At the DFT (r2SCAN) level, NbW2MoS5Te3 (Pm) shows a density of states within about 0.4 eV of the Fermi level of 0.314 states/eV per atom. According to PET-OMat-S (machine-learned potential), PbGe3 (Cmcm) has a formation energy of 0.15 eV per atom. At the DFT (PBEsol) level, Cs2CuSbF6 (P4/mmm) shows a density of 4.852 g/cm³, a mean distance to the nearest neighbour of 2.328 Å, a lattice constant a of 4.374 Å, a lattice constant c of 10.11 Å and a mean distance from the Sb site to its 6 nearest neighbours of 2.170 Å. At the PET-OMat-S (machine-learned potential) level, AuCrO4Sr2 (P4/mmm) (remark: not the ground state) shows an elastic constant C44 of 22.93 GPa. According to DFT (PBEsol), KLiN2Sn (P-4m2) (-1% biaxial strain in the (100) plane) has a theoretical smallest direct gap of 0.732 eV. At the PET-MAD-S 1.6 (machine-learned potential) level, F8PdPt (C2) (-1% uniaxial strain along [100]) shows an energy relative to the unstrained cell of 0.179 meV/atom and a uniaxial stress, positive in tension of -0.449 GPa. According to MACE-MPA-0 (machine-learned potential), FeCo2NiGe8 (P4/mmm) (at 4 GPa) has a volume of 14.9 Å³ per atom. At the SevenNet-l3i5 (machine-learned potential) level, Fe2PBr (R3m) shows a lowest optical phonon at the zone centre (negative if imaginary) of 91.34 cm⁻¹. At the DFT (PBE) level, N3NbTaTi (Pmm2) (+2% uniaxial strain along [001]) shows a density of states within about 0.4 eV of the Fermi level of 0.431 states/eV per atom. At the DFT (r2SCAN) level, Nb2O5 (Pbam) (+1% uniaxial strain along [010]) shows a lowest optical phonon at the zone centre (negative if imaginary) of 34.80 cm⁻¹, a mean electronic relative permittivity of 4.093 and a long-wavelength refractive index (mean over directions) of 2.023. As measured, unstrained Nb2O5 (B, C2/c) has a refractive index of 2.64 (at 632.8 nm). According to MACE-MPA-0 (machine-learned potential), C2SiW (R3m) has an elastic constant C44 of 71.33 GPa. At the DFT (PBEsol) level, a free-standing 2D crystal of SnTaTe4 (+2% biaxial strain in its plane) shows a work function of 5.08 eV. At the DFT (LDA) level, PdCuSn8 (C222) (on the lattice of PdAuSn8) shows a density of states within about 0.2 eV of the Fermi level of 0.428 states/eV per atom. At the DFT (PBEsol) level, low quartz (O2Si) shows an energy relative to the Ima2 structure of -5.02 meV/atom. At the HSE03 level, MgGeO3 (R-3) (on the lattice of MgSiO3) shows a theoretical band gap of 7.03 eV. In the lab, unstrained MgGeO3 (Pbca) shows an optical gap of 5.68 eV (polycrystal, 295 K, diffuse reflectance). According to PBE+D3(BJ), BiS4Sb (P-6m2) (remark: doubtful: it includes the strain energy of another functional's geometry) has a formation energy of -0.01 eV per atom. According to rVV10, Ge2Sb4SeTe7 (Cm) (-1.6% uniaxial strain along [010]) (remark: doubtful: the gap is so narrow that the bands may be inverted) has a hole mass (harmonic mean over directions) of 0.113 m_e. According to PET-OMat-S (machine-learned potential), Ge2IrNiPd2 (P-6m2) (remark: without LO-TO splitting) has a highest zone-center phonon frequency of 269 cm⁻¹. According to PBE0, LiS6SbTi2 (R3) (remark: doubtful: the k-points may have missed a band edge, or a crossing of bands) has a theoretical band gap of 1.71 eV. According to DFT (PBE), AlO4Ta (Cmc2_1) (-3% uniaxial strain along [001]) (remark: doubtful) has a mean electron effective mass of 2.27 electron masses. According to Stillinger-Weber (force field), Hg2S3TeZn2 (P3m1) (+4.5% shear strain between [1-100] and [0001]) has an energy relative to the unstrained cell of 3.184 meV/atom and a shear stress of 0.911 GPa. At the HSE03 level, AsNa3Se3 (P2_13) (+2.4% biaxial strain in the (001) plane, other dimensions held) (remark: doubtful: the k-points may have missed a band edge, or a crossing of bands) shows a theoretical band gap of 2.72 eV. At the DFT (LDA) level, AlTi (P-6m2) (-2% biaxial strain in the (0001) plane) shows a volume of 15.3 Å³ per atom. According to DFT (PBEsol), GeNi2Ru2Si3 (Pm) has a volume of 12.9 Å³ per atom. At the PBE+U level, K2O9Si3V (R3) shows a formation energy of -2.93 eV per atom. According to DFT (LDA), NSSn2 (P4/mmm) (remark: doubtful) has a mean Fermi velocity of 4.785 10⁵ m/s. At the PET-OMat-S (machine-learned potential) level, HfN8Zr7 (I4/mmm) (+2% uniaxial strain along [100]) shows an energy relative to the unstrained cell of 6.106 meV/atom and a uniaxial stress, positive in tension of 7.800 GPa. According to DFT (PBE), Cd2SeTe (Cm) (remark: doubtful: it includes the strain energy of another functional's geometry) has a formation energy of -0.52 eV per atom. At the PET-MAD-S 1.6 (machine-learned potential) level, B12Sc (Fm-3m) (-0.75% biaxial strain in the (110) plane) shows a volume of 7.7 Å³ per atom. Experiment gives unstrained B12Sc (Fm-3m) a volume of 7.80 Å³/atom (diffraction). According to DFT (PBE), N2VZr (P4/mmm) (remark: not the ground state) has a density of 6.536 g/cm³, a mean distance to the nearest neighbour of 2.210 Å, a lattice constant a of 3.126 Å, a lattice constant c of 4.424 Å and a mean distance from the V site to its 6 nearest neighbours of 2.211 Å. At the PET-OMat-S (machine-learned potential) level, PdSi4Ti2Zr (Pm) shows a lowest optical phonon at the zone centre (negative if imaginary) of 88.99 cm⁻¹. At the DFT (PBE) level, CdZnS2 (P-4m2) shows a lowest optical phonon at the zone centre (negative if imaginary) of 68.99 cm⁻¹, a mean electronic relative permittivity of 6.124 and a long-wavelength refractive index (mean over directions) of 2.475.